Calculated properties

1. hexagonal La2O3 (space group P-3m1), +1.5% biaxial strain in the (10-10) plane, other dimensions held: DFT-PBEsol (remark: without LO-TO splitting) highest-frequency Γ mode without LO–TO splitting 428 cm^-1; vs measured: unstrained La2O3 (P-3m1): highest zone-centre phonon = 408 cm⁻¹ (single crystal, Raman spectroscopy)
2. Hf3SnO8 (space group Pm-3m): DFT-PBE calculated band-gap energy 0.55 eV